Computed values

HSE06 hybrid DFT predicts that CsSiTe3 [Cc] has a calculated widest gap near the Fermi level of 2.087 eV and a calculated gap between filled and empty levels of 2.087 eV.
DD-r2SCANH predicts that Pb on the Al site (PbAl) in Rh2O3(II)-type aluminum oxide (1 in 16) has a calculated widest gap near the Fermi level of 3.083 eV, a calculated gap between filled and empty levels of 2.528 eV and a net spin moment of the cell of 1 μB. In the lab, undoped Al2O3 (R-3c) shows a band gap of 9.0 eV.
DFT (PBEsol) gives Zr on the Sc site (ZrSc) (site 3 of 4) in YSc4InN6 [P3m1] (1 in 12) a calculated widest gap near the Fermi level of 0.267 eV and a calculated gap between filled and empty levels of 0.000 eV.
RS-DDH predicts that Hg on the Tl site (HgTl) in CsTlTe [P3m1] (1 in 9) (remark: doubtful) has a calculated widest gap near the Fermi level of 0.801 eV.
HSE06 hybrid DFT gives S on the Te site (STe) in AgAl3As2Te2 [P-4m2] (1 in 8) a calculated widest gap near the Fermi level of 1.473 eV and a calculated gap between filled and empty levels of 1.473 eV.
TASK gives ordered Mg0.5Zn0.5Ga2O4 [R3m] a calculated widest gap near the Fermi level of 3.806 eV and a calculated gap between filled and empty levels of 3.806 eV. In the lab, Mg0.5Zn0.5Ga2O4 (alloy, Fd-3m) shows a band gap of 4.75 eV (optical absorption).
TPSS predicts that a neutral vacant Sb site (VSb) in Ca2MgSbBi [Cmc21] (30-atom cell) has a calculated widest gap near the Fermi level of 0.754 eV and a calculated gap between filled and empty levels of 0.000 eV.
HSE06 hybrid DFT gives Mg2C3 [C2/m] a calculated widest gap near the Fermi level of 2.348 eV and a calculated gap between filled and empty levels of 2.348 eV.
DD-RSH-CAM predicts that chalcopyrite zinc germanium arsenide [I-42d] has a calculated widest gap near the Fermi level of 1.024 eV and a calculated gap between filled and empty levels of 1.024 eV. When it is measured, the band gap is 1.16 eV (chalcopyrite).
HSE06 hybrid DFT gives Au substituting for Pd in La2Pd2O5 [P42/m] (1 in 8) a calculated widest gap near the Fermi level of 1.772 eV, a calculated gap between filled and empty levels of 1.772 eV, a net spin moment of the cell of 1 μB and a largest spin moment on one atom of 0.470 μB.
PBE0 predicts that Zr substituting for Ti (6-fold site) in Ti3Ni4Si4 [C2/m] (1 in 9) (remark: doubtful) has a calculated widest gap near the Fermi level of 0.463 eV and a calculated gap between filled and empty levels of 0.463 eV.
GW (G0W0@r2SCAN) gives Y2C3N6 [C2/m] a calculated widest gap near the Fermi level of 3.991 eV and a calculated gap between filled and empty levels of 3.991 eV.
DD-RSH-CAM gives Pt substituting for Sc (site 3 of 3) in B-type Sc2O3 [C2/m] (1 in 12) a calculated widest gap near the Fermi level of 3.908 eV, a calculated gap between filled and empty levels of 3.908 eV, a net spin moment of the cell of 1 μB and a largest spin moment on one atom of 0.650 μB. When undoped Sc2O3 (Ia-3) is measured, the band gap is 5.7 eV.
DD-RSH-CAM predicts that Pd on the Zn site (PdZn) in CZTS [I-4] (1 in 4) has a calculated widest gap near the Fermi level of 0.648 eV, a calculated gap between filled and empty levels of 0.000 eV and a largest spin moment on one atom of 0.000 μB.
HSE06 hybrid DFT gives Cs2KZrOF5 [I4mm] a calculated widest gap near the Fermi level of 6.708 eV and a calculated gap between filled and empty levels of 6.708 eV.
r2SCAN+rVV10 predicts that Sn3PtS7Te [R3m] has a calculated widest gap near the Fermi level of 0.511 eV and a calculated gap between filled and empty levels of 0.511 eV.
HSE06 hybrid DFT predicts that S substituting for As (site 2 of 2) in Al5As4Sb [Cm] (1 in 12) has a calculated widest gap near the Fermi level of 1.313 eV and a calculated gap between filled and empty levels of 0.000 eV.
DD-RSH-CAM predicts that a neutral Li interstitial in LaOH [F-43m] (24-atom cell) has a calculated widest gap near the Fermi level of 3.988 eV, a calculated gap between filled and empty levels of 0.000 eV and a largest spin moment on one atom of 0.097 μB.
HSE06 hybrid DFT predicts that a neutral vacant O site (VO) (site 2 of 3) in iron(II) sulfate [Pmn21] (24-atom cell) (remark: not the ground state) has a calculated widest gap near the Fermi level of 3.857 eV, a calculated gap between filled and empty levels of 3.857 eV, a net spin moment of the cell of 16 μB and a largest spin moment on one atom of 3.643 μB.
r2SCAN meta-GGA gives a neutral N antisite on the P site (NP) (site 1 of 2) in In2Al2NP3 [Pmm2] (32-atom cell) a calculated widest gap near the Fermi level of 0.359 eV and a calculated gap between filled and empty levels of 0.359 eV.
BLYP gives Bi on the Hg site (BiHg) (next to 4 Te) in Hg2Zn5Se2Te5 [P1] (1 in 4) a calculated widest gap near the Fermi level of 0.510 eV and a calculated gap between filled and empty levels of 0.000 eV.
CAM-B3LYP predicts that a neutral Ti antisite on the Rh site (TiRh) in Ti2Fe2IrRhAl2 [P-4m2] (32-atom cell) (remark: doubtful) has a calculated widest gap near the Fermi level of 2.300 eV and a calculated gap between filled and empty levels of 2.300 eV.
CAM-B3LYP gives Cl on the O site (ClO) (3-fold site) in CsOsNO3 [Pnma] (1 in 12) (remark: doubtful) a calculated widest gap near the Fermi level of 5.239 eV.
DD-r2SCANH predicts that zinc-blende gallium phosphide [F-43m] has a calculated widest gap near the Fermi level of 2.403 eV and a calculated gap between filled and empty levels of 2.403 eV. Experiment gives it a band gap of 2.3 eV (p-type).